Calculated properties

Formula & Space group & Case & Theory & Remark & Formation energy per atom [eV per atom] & measured \\
\hline
AgIr2PtW4 & Pmm2, orthorhombic & - & rSCAN & doubtful: it includes the strain energy of another functional's geometry & -0.02 & - \\
Heusler Co2MnSi & - & - & MACE-MPA-0 (machine-learned potential) & - & -0.45 & formation enthalpy -169.6 kJ/mol, or -0.4394 eV/atom (powder, 298 K, high-temperature direct synthesis calorimetry) \\
Zn2Hg4TeSSe4 & Cm & 1 + 1 superlattice & r2SCAN & - & -0.40 & - \\
BaPbS6Ti2 & P4/mmm, tetragonal & 1/1 SL & WC & doubtful: it includes the strain energy of another functional's geometry & -1.27 & - \\
GaIn3Pd2 & Pn-3m, cubic & - & LDA & doubtful: it includes the strain energy of another functional's geometry & -0.38 & - \\
Ga2MgSe4 & P-42m, tetragonal & - & PET-OMAD-S (machine-learned potential) & - & -0.75 & - \\
Co4Ir2MoNb & C2, monoclinic & 2/2 SL & PBEsol & - & -0.26 & - \\
fluorite-type In2Pt & - & - & MACE-MPA-0 (machine-learned potential) & - & -0.50 & - \\
delafossite CuScO2 & R-3m & - & r2SCAN & - & -2.62 & - \\
hexagonal Ni3Sn & - & - & r²SCAN-L & doubtful: it includes the strain energy of another functional's geometry & -0.14 & formation enthalpy -97.3 kJ/mol (298 K) \\
OSTe2U2 & P21/m, monoclinic & 2/2 SL & PBEsol & - & -1.44 & - \\
VWB4 & Pmmm & 1 + 1 superlattice & LDA & doubtful: it includes the strain energy of another functional's geometry & -0.47 & - \\